With HSE03, we obtain for trigonal ZrCrCN in #156 a largest atomic spin magnetic moment of 2.308 Bohr magnetons.
With optB86b-vdW, we obtain for a sheet of NiPSe2S (remark: not the ground state) a largest atomic spin magnetic moment of 1.023 Bohr magnetons.
Calculations on rhombohedral cobalt carbonate (CoCO3) in #167 with SCAN yield a largest atomic spin magnetic moment of 2.708 Bohr magnetons.
With rev-vdW-DF2, we obtain for rhombohedral GeCrTe3 in #148 a largest atomic spin magnetic moment of 3.008 Bohr magnetons. Experimentally, it has an ordered moment of 3 μB (layered van der Waals crystal, ferromagnetic, single crystal, for Cr, 10 K, magnetization).
With GGA-PBE, we obtain for a neutral Zr vacancy (6-fold site) in orthorhombic ordered Zr1.5Hf1.5N4 in #44 (supercell of 28 atoms) a largest atomic spin magnetic moment of 0.277 Bohr magnetons.
With revPBE, we obtain for In substituting for Sn (4-fold site) in γ-tin nitride (1 out of 12) a largest atomic spin magnetic moment of 0.053 Bohr magnetons.
With GGA-PBE, we obtain for Nb substituting for Zr (4-fold site) in tetragonal ordered Zr0.75Ti0.25O2 in #121 (1 out of 12) (remark: doubtful) a largest atomic spin magnetic moment of 0.355 Bohr magnetons.
Calculations on a neutral Cu interstitial in MgTe in F-43m (32-atom cell) with LAK yield a largest atomic spin magnetic moment of 0.160 Bohr magnetons.
With GGA-PBEsol, we obtain for a neutral Al interstitial in trigonal ordered Sc0.5Al0.5N in #156 (supercell of 36 atoms) a largest atomic spin magnetic moment of 0.122 Bohr magnetons.
Calculations on Se substituting for Cl in NaCl-type cesium chloride (1 out of 16) with GGA-PBE (remark: doubtful) yield a largest atomic spin magnetic moment of 0.494 Bohr magnetons.
Calculations on Nd2AlGaO6 in R-3 with GGA-PBEsol yield a largest atomic spin magnetic moment of 2.831 Bohr magnetons and a ΔE_mix vs. R-3c NdAlO3 and R-3c NdGaO3 of 4.657 meV/atom.
Calculations on Ta substituting for Hf (site 2 of 2) in Hf2GeSiO8 in C2 (1 in 4) with GGA-PBE (remark: doubtful) yield a largest atomic spin magnetic moment of 0.426 Bohr magnetons.